Calculated properties

| Crystal | Symmetry | System | expt. | Theory | Remark | Volume [Å³ per atom] |
|---|---|---|---|---|---|---|
| Fr2MoCuI6 | Fm-3m | - | - | r²SCAN | not the ground state | 38.4 |
| MgZn5O6 | P-3m1 | - | - | mBEEF | doubtful: the cell isn't fully relaxed | 9.8 |
| Ta4V2N3 | C2/m | - | - | GGA-PBEsol | - | 12.2 |
| LiAuO2 | Cmcm | - | - | GGA-PBEsol | - | 12.4 |
| Sc2Cd | P63/mmc | - | - | vdW-DF-cx | - | 22.1 |
| In4Al2As3Bi3 | P3m1 | - | - | PET-OMat-S (machine-learned potential) | - | 32.4 |
| InS | R-3m | - | InS (Pnnm): volume = 23.29 Å³/atom (diffraction) | r²SCAN+D3(BJ) | - | 26.5 |
| BTe | P-3m1 | - | - | r²SCAN+D3(BJ) | - | 21.1 |
| diamond (C) | - | -0.5% uniaxial strain along [110] | unstrained C (Fd-3m): volume = 5.67 Å³/atom (313 K, diffraction) | PET-OMat-S (machine-learned potential) | - | 5.7 |
| BaSrCa3Te5 | Cm | - | - | MACE-MPA-0 (machine-learned potential) | - | 36.1 |
| NiAgIn4 | P4/mmm | at 3 GPa | - | PET-OMat-S (machine-learned potential) | - | 21.5 |
| SeO2 | Fdd2 | - | SeO2 (P42/mbc): volume = 14.65 Å³/atom (173 K, diffraction) | SOGGA | - | 13.7 |
| YV2Al4 | I4/mmm | - | - | DFT-LDA | - | 16.0 |
| SnO2 | Pbca | +1% biaxial strain in the (001) plane | unstrained SnO2 (P42/mnm): volume = 11.92 Å³/atom (diffraction) | HSE | - | 11.0 |
| NaYAs2O7 | C2 | +1% uniaxial strain along [100] | - | PET-OMAD-S (machine-learned potential) | - | 14.7 |
| Li2CuAs | F-43m | - | - | r²SCAN | - | 13.0 |
| In4SnO8 | C2/m | -2.4% uniaxial strain along [001] | - | MACE-MPA-0 (machine-learned potential) | - | 15.0 |
| rock salt CrC | - | - | - | GGA-PBEsol | - | 8.2 |
| BaHfIrAl | F-43m | - | - | r²SCAN | - | 20.4 |
| TaTi5C3 | P31m | - | - | SG4 | - | 13.0 |
| CoPSe | P2_13 | - | - | r²SCAN+rVV10 | - | 14.4 |
| SnGe3S2Se6 | Pm | - | - | DFT-LDA | - | 21.5 |
| Sc2InAlN4 | P4mm | - | - | BEEF-vdW | - | 11.3 |
| ZnGeN2 | R-3m | - | ZnGeN2 (Pna21): volume = 11.40 Å³/atom (diffraction) | DFT-LDA | - | 9.4 |